Simulation summary

formula & symmetry & case & experiment & functional & remark & result \\
\hline
AlBInSb₃ & Imm2 & neutral In monovacancy, supercell size: 30 atoms & - & r²SCAN & - & DOS near EF (about ±0.4 eV) 0.190 states/eV per atom \\
IrSr₂Zn(112̄0) & R3m & 19.5 Å thick film & - & r²SCAN & - & DOS near EF (about ±0.2 eV) 0.612 states/eV per atom \\
Ti3Ru & Immm & (100) surface, 9.2 Å film & - & SG4 & - & DOS near EF (about ±0.2 eV) 1.381 states/eV per atom \\
NiSi & - & slab model of the (001) surface, ≈11 Å thick, Ni → Hf substitution at the outermost Ni sites & - & GGA-PBEsol & - & vacuum work function 4.32 eV \\
Ti2Mn2Ir2AlGe & P-4m2 & - & - & r²SCAN & - & DOS near EF (about ±0.4 eV) 0.587 states/eV per atom; spin polarization near the Fermi level -75.59 %; largest atomic spin magnetic moment 0.669 μB \\
As₅La₈S₃ & R3̄m & - & - & MS1 & - & ΔHf -1.92 eV per atom \\
Br₅Cs₂MoO & I4mm & - & - & PET-OMat-S+D3(BJ) (machine-learned potential) & without LO-TO splitting & ω_max(Γ) 871 cm-1 \\
hcp Sn(112̄0) & P6₃/mmc & 11.8 Å thick film & Sn (I41/amd): mean surface energy = 0.685 J/m² (in Sn vapour, wire stretching) & WC & doubtful: it includes the strain energy of another functional's geometry & specific surface energy 0.48 J m⁻² \\
In₃Te₄ & P4̄3m & Pb substituting for In, substitution level 1/12 & - & PET-OMat-S (machine-learned potential) & - & energy of substitution -0.12 eV \\
Ca₂Co₃O₈ & C2/m & - & - & PBEsol+DMFT & - & largest lasting magnetic moment of any d shell in the paramagnetic regime 0.975 μB; instantaneous d-shell moment (maximum over sites) 1.556 μB \\
Hf₆NiTe₂ & P31m & - & - & TM & - & DOS near EF (about ±0.4 eV) 0.635 states/eV per atom \\
O₇V₂Y₂(110) & C2/m & 16.0 Å thick film & - & HISS & - & largest atomic spin magnetic moment 1.468 μB \\
ordered Cs₀.₅Rb₁.₅CuAs & Pm & neutral Rb monovacancy (next to 4 As, 2 Cs, 4 Cu and 5 Rb), 32-atom supercell, elemental reference states & - & r²SCAN+D4 & - & formation energy E_f 1.11 eV \\
Cu₂MnS₄Si(100) & I4̄2m & 13.2 Å thick film & - & GGA-PBEsol & - & mean nearest-neighbour (NN) spacing 2.176 Å; z_max − z_min of the slab's atomic positions 13.39 Å; shortest interatomic contact 2.063 Å \\
Co₂NbV₃ & P4/mmm & - & - & GGA-PBEsol & - & cell volume per atom 12.8 Å³ per atom \\
CaInNSr & Cmcm & Mg substituting for Ca, substitution level 1/8 & - & r²SCAN+SOC & - & DOS near EF (about ±0.4 eV) 0.270 states/eV per atom \\
ordered Hf₀.₇₅Zr₀.₂₅Se₁.₅Te₀.₅ & Cm & - & - & HSE06+D3 & - & calculated minimum direct energy gap 0.483 eV \\
ordered Al₀.₅In₀.₅Se & Cm & - & - & r²SCAN+D4 & doubtful: it includes the strain energy of another functional's geometry & mixing energy relative to InSe and AlSe in the R3m structure -21.63 meV atom⁻¹ \\
portlandite (CaH₂O₂) & - & neutral O monovacancy, 45-atom supercell, elemental reference states & - & optB88-vdW & doubtful: it includes the strain energy of another functional's geometry & formation energy E_f 4.30 eV \\
Co₅FeMn₂Ni₁₂ & Pm & - & - & HSE & doubtful: the run may have ended in a false, metastable or unconverged electronic or spin state & DOS near EF (about ±0.4 eV) 0.273 states/eV per atom; spin polarization near the Fermi level -28.90 % \\
Cu₄Ni₃(001) & C2/m & 10.4 Å thick film & - & r²SCAN+rVV10 & - & net spin moment 0.23 μB per atom \\
BeCu₂I₄(101) & I4̄2m & 5.3 Å thick film & - & HSE & - & mean nearest-neighbour (NN) spacing 2.446 Å; z_max − z_min of the slab's atomic positions 3.832 Å; shortest interatomic contact 2.377 Å \\
Al₆Co₅Pt & Cmmm & neutral Co monovacancy (site 2 of 3), supercell size: 36 atoms & - & PBEsol+DMFT & - & largest lasting magnetic moment of any d shell in the paramagnetic regime 0.285 μB; instantaneous d-shell moment (maximum over sites) 1.352 μB \\
Rh5Sn & Cmmm & (010) surface, 5.8 Å film & - & DFT-LDA & - & DOS near EF (about ±0.2 eV) 1.572 states/eV per atom \\
Bi₃Ga₃Sc₁₀ & P6̄2m & neutral Bi interstitial, 32-atom supercell, elemental reference states & - & r²SCAN+SOC & doubtful: it includes the strain energy of another functional's geometry & formation energy E_f -0.25 eV \\
CoAu2CuSn4 & P2/m & - & - & GGA-PBEsol & - & DOS near EF (about ±0.4 eV) 0.485 states/eV per atom \\
PtSSi & Pca2₁ & - & - & EV93 & - & harmonic mean of the directional hole effective masses 0.414 m_e \\
CuInPd₂Sc₄ & R3̄m & - & - & HSE & - & calculated band-gap energy 0.00 eV \\
Ba2P & Fd-3m & - & - & r²SCAN & - & ΔHf -1.04 eV per atom \\
α-FSY & - & - & FSY (P63/mmc): volume = 19.88 Å³/atom (diffraction) & PET-OMAD-S (machine-learned potential) & - & cell volume per atom 15.7 Å³ per atom \\
Ba2MgAs2 & Cmc21 & (100) surface, 6.8 Å film & - & HSE12s & - & calculated minimum direct energy gap 0.550 eV \\
LaSc2Rh9 & C2/m & (100) surface, 8.4 Å film & - & vdW-DF3-opt2 & - & vacuum work function 4.66 eV \\